C4H5O2N3 (P21): calculated and measured properties

Volume: calculated: r²SCAN+rVV10 8.46 Å³/atom | expt.: 9.19 Å³/atom (296 K, diffraction); 9.91 Å³/atom (170 K, diffraction)